formula, symmetry, system, experiment, functional, remark, result
Rb2CdSbH, P21/m, -, -, PET-OMat-S (machine-learned potential), -, E_form -0.3 eV per atom
AgAl, Pmmn, -, AgAl (R-3m): volume = 17.18 Å³/atom (diffraction), GGA-PBEsol, -, V/N 16 Å³ per atom
(110)-oriented KLiO surface, Cmce, 12.8 Å film, -, r²SCAN, -, conduction band minimum below the vacuum level 0.8 eV
Sc3ZnN, Cmcm, "(110) surface, 6.3 Å film", -, r²SCAN, -, work function Φ 2.8 eV
La5In2As, I4/mcm, -, -, DFT-LDA, -, electronic density of states near the Fermi level (within about 0.4 eV) 0.981 states/eV per atom
La2RhPtP2, P-6m2, "(11-20) surface, 6.2 Å film", -, r²SCAN, -, mean nearest-neighbour (NN) spacing 2.565 angstrom; slab thickness between the outermost nuclei 4.425 angstrom; shortest nearest-neighbor distance 2.232 angstrom
ScNbB3, Cmcm, "B(i) (q = 0), 50-atom cell", -, HISS, -, electronic density of states near the Fermi level (within about 0.4 eV) 0.215 states/eV per atom
NbVSb4, Cm, -, -, MACE-MPA-0 (machine-learned potential), -, bulk modulus B 92 GPa
Cu2CdGeSTe3, Cm, "Br(Te) (site 1 of 2), 1 in 12", -, r2SCAN+SOC, doubtful: it includes the strain energy of another functional's geometry, ΔE_sub 0.0 eV
MgIn2SnAs4, I-42m, "Ag substituting for Mg, 1 in 5", -, DFT-LDA, -, calculated gap between the highest occupied and lowest unoccupied levels 0.000 eV
SrRu2SiP, I4mm, "Co(Ru), 1 in 10", -, HSE, -, ΔE_sub 1.1 eV
CaNiCN, P4/nmm, "B(N), 1 in 8", -, r²SCAN, -, ΔE_sub 3.3 eV
(11-20)-oriented ScPbIO6 surface, P312, 5.4 Å film, -, GGA-PBEsol, -, ionization energy 6.9 eV
(110)-oriented YIrGe surface, Pnma, 5.4 Å film, -, optB88-vdW, -, electronic density of states near the Fermi level (within about 0.2 eV) 0.541 states/eV per atom
Ga5Al2P4Sb3, Cm, "Ge substituting for Sb (site 2 of 3), 1 in 9", -, GGA-PBEsol, -, calculated gap between the highest occupied and lowest unoccupied levels 0.000 eV
HfZr5Al2N2, Amm2, -, -, MS-PBEl, -, E_form -1.0 eV per atom
(100)-oriented YIr4Ge6 surface, I-42m, 9.9 Å film, -, rev-vdW-DF2, -, work function Φ 4.8 eV
K2CdN12, C2/m, "v(N) (q = 0) (site 4 of 6), 45-atom cell", -, r²SCAN, -, net spin magnetisation per cell 1 μ_B; maximum local spin moment 0.167 μ_B
(111)-oriented WIr3 surface, Pm-3m, 6.7 Å film, -, SOGGA, -, surface energy γ 2.9 J/m2
Zr4Ag4Si3Ge5, I4mm, -, -, GGA-PBEsol, -, E_form -0.5 eV per atom
SrO2, Cmcm, "Y(Sr), 1 in 12", -, HLE17, -, calculated widest band gap in the vicinity of the Fermi level 2.199 eV; calculated gap between the highest occupied and lowest unoccupied levels 2.199 eV
(010)-oriented ordered Mg0.5Zn0.5Se surface, Pna21, 8.2 Å film, -, GAM, doubtful: it includes the strain energy of another functional's geometry, surface energy γ 0.3 J/m2
Pb6SSe4Te, P1, "Pb(i) (q = 0), 36-atom cell, from the pure elements", -, DFT-LDA, doubtful: it includes the strain energy of another functional's geometry, ΔEf 1.3 eV
ScPd5Te, P4/mmm, "neutral Sc vacancy, 28-atom cell, from the pure elements", -, r2SCAN+rVV10, doubtful: it includes the strain energy of another functional's geometry, ΔEf 4.4 eV